crystal & space group & system & functional & remark & result & experimental value \\
\hline
SrAg$_2$GeS$_4$ & Pmn2$_1$, no. 31 & - & DFT-r2SCAN & - & V/N 24.0 Å^3/atom & - \\
SnPt$_2$O$_6$ & C2/m, no. 12 & +3% shear strain between [001] and [010] & HSE06+D3 & - & calculated direct band gap 3.561 eV; strain-induced change in total energy 2.276 meV per atom; stress in shear 1.956 GPa & - \\
SrLa$_2$SnO$_6$ & R3, no. 146 & - & MACE-MPA-0 (machine-learned potential) & - & bulk modulus B$_0$ 101 GPa & - \\
Ti$_3$Ta$_2$NbGe$_4$ & Amm2, no. 38 & +2% biaxial strain in the (001) plane, other dimensions held & DFT-r2SCAN & - & density of states within about 0.2 eV of the Fermi energy 0.355 states/eV per atom; strain-induced change in total energy 14.41 meV per atom; direction-averaged in-plane stress σ$_{ip}$ (positive for tension) 7.048 GPa & - \\
CuFeS$_2$ & I$\bar{4}$, no. 82 & +4.5% uniaxial strain along [001] & DFT-HSE06 & - & largest on-site spin moment 3.620 Bohr magnetons & unstrained CuFeS2 (I-42d): ordered moment 3.85 μB (for Fe) \\
SrSiVBiO$_8$ & P3, no. 143 & - & DFT-r2SCAN & - & formation enthalpy -2.14 eV/atom & - \\
Fe$_4$CoGa$_2$ & R$\bar{3}$m, no. 166 & - & MACE-MPA-0 (machine-learned potential) & - & VRH shear modulus G 70.19 GPa; modulus of elasticity (Hill average) 182.5 GPa; elastic constant C$_{11}$ 289.6 GPa; elastic constant C$_{12}$ 117.2 GPa; elastic constant C$_{13}$ 73.35 GPa; elastic constant C$_{33}$ 266.0 GPa & - \\
Ca$_3$CoNb$_2$O$_9$ & P$\bar{3}$m1, no. 164 & - & CHGNet 0.3.0 (machine-learned potential) & without LO-TO splitting & ω$_{max}$(Γ) 909 1/cm & - \\
Pb$_2$Cu$_2$CoO$_2$S$_2$ & I4/mmm, no. 139 & - & DFT-PBEsol & - & formation enthalpy -0.57 eV/atom & - \\
ScOI & C2/m, no. 12 & -2% biaxial strain in the (100) plane & HSE06+D3 & - & V/N 22.1 Å^3/atom & - \\
Hf$_3$Fe$_4$Ga & R$\bar{3}$m, no. 166 & - & MACE-MPA-0 (machine-learned potential) & - & formation enthalpy -0.29 eV/atom & - \\
thoreaulite (Ta$_2$SnO$_6$) & - & -4.5% biaxial strain in the (010) plane, other dimensions held & DFT-HSE06 & doubtful: two programs disagree under PBEsol & strain-induced change in total energy 50.60 meV per atom & - \\
Mn$_2$FeGa & P4/mmm, no. 123 & - & DFT (LDA) & - & magnetic moment per atom 1.33 μ_B/atom & Mn2FeGa (tetragonal Heusler (D0_22-type), I4/mmm): saturation moment per atom 0.1775 μB (5 K, magnetometry) \\
MnPd$_2$Au & Fm$\bar{3}$m, no. 225 & - & DFT (LDA) & - & density of states within about 0.2 eV of the Fermi energy 0.284 states/eV per atom; ⟨v$_F$⟩ 6.116 10⁵ m/s; DOS spin polarization near E$_F$ 16.81 %; largest on-site spin moment 3.797 Bohr magnetons & - \\
CrV$_3$P$_4$ & Pm, no. 6 & - & optB88-vdW & - & density of states within about 0.2 eV of the Fermi energy 0.541 states/eV per atom & - \\
NpAl$_3$ & Pm$\bar{3}$m, no. 221 & +3% uniaxial strain along [110] & DFT-r2SCAN & not the ground state & magnetic moment per atom 0.98 μ_B/atom & - \\
VWMoPd & P4/nmm, no. 129 & - & DFT-HSE06 & - & calculated band gap 0.00 eV & - \\
K$_2$PRb & P4/mmm & P4/mmm atomic arrangement with 33% mixed pairs & DFT-PBEsol & - & density of states within about 0.4 eV of the Fermi energy 0.677 states/eV per atom; energy relative to the Fm$\bar{3}$m ordering 244.0 meV per atom & - \\
Pt$_2$Au$_3$ & R$\bar{3}$m, no. 166 & at 4 GPa & SCAN & - & density of states within about 0.2 eV of the Fermi energy 0.434 states/eV per atom & - \\
Cl & Cmce, no. 64 & +2.25% uniaxial strain along [100] & DFT (LDA) & - & calculated direct band gap 2.429 eV & - \\
Sc$_5$Bi & Cmmm, no. 65 & - & PET-MAD-S 1.6 (machine-learned potential) & - & wavenumber of the lowest-lying optical phonon at the Brillouin zone centre (negative if imaginary) 94.42 1/cm & - \\
Hf$_5$N$_4$ & I4/m, no. 87 & -1.2% biaxial strain in the (110) plane & DFT-PBEsol & doubtful: the k-mesh, or the interpolation on it, may be too coarse & density of states within about 0.2 eV of the Fermi energy 0.435 states/eV per atom & - \\
K2FeRuO6 & R3m & - & DFT-HSE06 & - & magnetic moment per atom 0.20 μ_B/atom & - \\
NbPt$_4$S$_6$Se$_4$ & P3m1, no. 156 & - & r2SCAN+rVV10 & - & V/N 20.2 Å^3/atom & - \\
Yb4Bi2O & I4/mmm & - & DFT-PBEsol & - & V/N 24.2 Å^3/atom & - \\
Na$_3$AlF$_6$ & I4/mmm, no. 139 & at 15 GPa & MACE-MPA-0 (machine-learned potential) & - & V/N 11.9 Å^3/atom & Na3AlF6 (P21/c) at ambient pressure: volume 11.72 Å³/atom (diffraction) \\
MgPd$_2$Ag & F$\bar{4}$3m, no. 216 & - & optB88-vdW & - & V/N 16.4 Å^3/atom & - \\
Nb$_3$TeBr$_7$ & P3m1, no. 156 & on the lattice of Nb3TeI7 & TASK & - & average electron effective mass 2.85 mₑ & - \\
ordered Ag$_2$FeSnSe$_{3.5}$S$_{0.5}$ & Pm, no. 6 & at 4 GPa & DFT-r2SCAN & - & V/N 24.1 Å^3/atom & - \\
C$_7$H$_{13}$Cl$_2$N & P2$_1$2$_1$2$_1$, no. 19 & at 1 GPa & r2SCAN+D3(BJ) & without LO-TO splitting & ω$_{max}$(Γ) 3148 1/cm & - \\
Y2NiZn3 & Pmm2 & - & DFT-PBEsol & - & formation enthalpy -0.39 eV/atom & - \\
A15 Ti$_3$Sb & - & -0.8% biaxial strain in the (001) plane & PET-OMat-S (machine-learned potential) & - & strain-induced change in total energy 1.229 meV per atom; direction-averaged in-plane stress σ$_{ip}$ (positive for tension) -1.423 GPa & - \\